- tetragonal TiWAl2 (P4/mmm, #123): BLYP (remark: doubtful) DOS near EF (about ±0.2 eV) 0.755 states/eV per atom, average vF 3.004 10⁵ m/s
- monoclinic HfTi2IrSi4 (Pm, #6), (001) biaxial strain, ε = -1.5%: DFT (PBEsol) unit-cell edge length a 4.902 Å, lattice constant b 3.723 Å, lattice parameter c 6.407 Å, crystallographic density Dx 8.221 g cm⁻³, nearest-neighbor distance averaged over all atoms 2.470 Å, shortest Ti nearest-neighbour distance 2.498 Å
- RuCoNiGe6 (C2/c): LAK DOS near EF (about ±0.4 eV) 0.407 states/eV per atom
- cubic Cu2O (Pn-3m, #224): RPBE atomic volume 14 Å³ per atom [expt.: volume 12.96 Å³/atom (diffraction)]
- monoclinic ordered Sn0.25Si0.75O2 (C2/m, #12), uniaxial [010] strain of -1%: rigid-ion Morse (force field) atomic volume 9 Å³ per atom
- monoclinic ZrMoO5 (Pm, #6), (010) biaxial strain, ε = -2%: PBE0@PBE calculated smallest valence-to-conduction band gap at the same k-point 3.049 eV
- monoclinic Ga4B3P7 (Cm, #8), uniaxial [001] strain of +3%: DFT (PBEsol) harmonic mean of the directional hole effective masses 0.270 m₀
- monoclinic Bi3VTaO9 (P21, #4): PBE+U net magnetic moment μ 0.1 μB per atom
- hexagonal TaSe2 (P63/mmc, #194), (0001) biaxial strain, ε = +1.5%: DFT (PBE) calculated Eg 0.0 eV [expt.: unstrained TaSe2 (P63/mmc): band gap 0 eV (a metal, no gap)]
- rhombohedral PbTiO3 (R3m, #160): DFT (r2SCAN) calculated Eg 2.7 eV
- hexagonal ordered ZnBr1.5I0.5 (P-6m2, #187): SevenNet-0 (machine-learned potential) atomic volume 32 Å³ per atom
- BiCl3, ultrathin sheet, biaxially strained in plane by +1.2%: DFT (PBEsol) calculated smallest valence-to-conduction band gap at the same k-point 3.328 eV